First-principles data

We ran HSE06@PBE on a two-dimensional crystal of Ga₆Se₅S (remark: doubtful) and found that its ionization potential is 6.32 eV.
When SmRuSi (P4/nmm) (under biaxial strain of +0.8% in the (001) plane) is calculated with PBEsol, the computed band gap is 0.00 eV.
When Cu₄BN₂Cl (P4/mmm) is calculated with PET-MAD-S 1.6 (machine-learned potential) (remark: without LO-TO splitting), the highest zone-center phonon frequency is 1444 cm⁻¹.
When Ba₃Ti₂PbO₉ (Cmmm) is calculated with PBEsol, the mean electron effective mass is 0.49 electron masses.
Experimentally, Ge (Fd-3m) at ambient pressure has a volume of 22.63 Å³/atom (diffraction). We ran PBE+D3(BJ) on diamond-cubic germanium (P = 8 GPa) and found that its volume is 21.1 Å³ per atom.
When TiIn3O6 (R3) (+2.4% uniaxial strain along [11-20]) is calculated with SevenNet-l3i5 (machine-learned potential), the volume is 12.9 Å³ per atom.
When Ga₃P₂Sb (I-4m2) (under biaxial strain of -4.5% in the (110) plane) is calculated with PBEsol, the lattice constant a is 3.999 Å, the lattice constant c is 16.20 Å, the density is 5.056 g/cm³, the mean distance to the nearest neighbour is 2.385 Å, the shortest distance from Ga to its first shell of neighbours is 2.354 Å and the longest distance from Ga to its first shell of neighbours is 2.538 Å.
When PbSnSTe (R3m) (+2.4% biaxial strain in (11-20), no Poisson relaxation) is calculated with revPBE, the energy relative to the unstrained cell is 6.323 meV/atom and the mean in-plane stress, positive in tension is 1.238 GPa.
Measurements on HfO2 (P21/c) find a shear modulus of 109.2 GPa (powder, sonic resonance at room temperature) and a Young's modulus of 283.6 GPa (powder, sonic resonance at room temperature). Measurements on HfO2 (phase not stated) find a Poisson's ratio of 0.2. We ran PBE on monoclinic HfO2 (P21/c) and found that its shear modulus (Hill average) is 94.98 GPa, its Young's modulus (Hill average) is 245.7 GPa, its energy relative to the P42/nmc structure is -53.35 meV/atom, its Poisson's ratio (Hill average) is 0.293 and its longitudinal speed of sound in a polycrystal is 5.743 km/s.
We ran PBE+rVV10L on In₂NSe (R-3m) and found that its computed band gap is 0.00 eV.
We ran PBEsol on Ni2GeSi (Pmc21) (+1.2% biaxial strain in the (001) plane) and found that its volume is 12.7 Å³ per atom.
We ran PBEsol on In₂GaAlN₄ (P2₁) and found that its volume is 13.0 Å³ per atom.